DFT results

DFT-PBE gives K2ZnSn2Se6 (space group P4/ncc, #130) a formation enthalpy of -0.73 eV per atom.
DFT (LDA) predicts that yttrium indium oxide (YInO3) (space group P6_3cm, #185) has a formation enthalpy of -2.90 eV per atom.
r²SCAN+D4 predicts that LaCoGe3 (space group I4mm, #107) has a formation enthalpy of -0.59 eV per atom.
In experiments on Pd2Ga (Pnma), the formation enthalpy is -193 kJ/mol (give or take 0.021, by high-temperature direct synthesis calorimetry). PBE0 predicts that Pd2Ga (space group Pnma, #62) has a formation enthalpy of -0.81 eV per atom.